Q: What does mBEEF give for Ag₂MnS₄Sn in I4̄, #82?
A: The magnetic moment is 0.00 μ_B/atom.

Task: estimate the DFT-r2SCAN result for silica (SiO₂) in I4₁/amd, #141 (under uniaxial strain of +1% in the [100] direction).
Answer: average volume per atom 20.0 Å³/atom
When unstrained SiO2 (P3121) is measured, the volume is 12.58 Å³/atom (diffraction).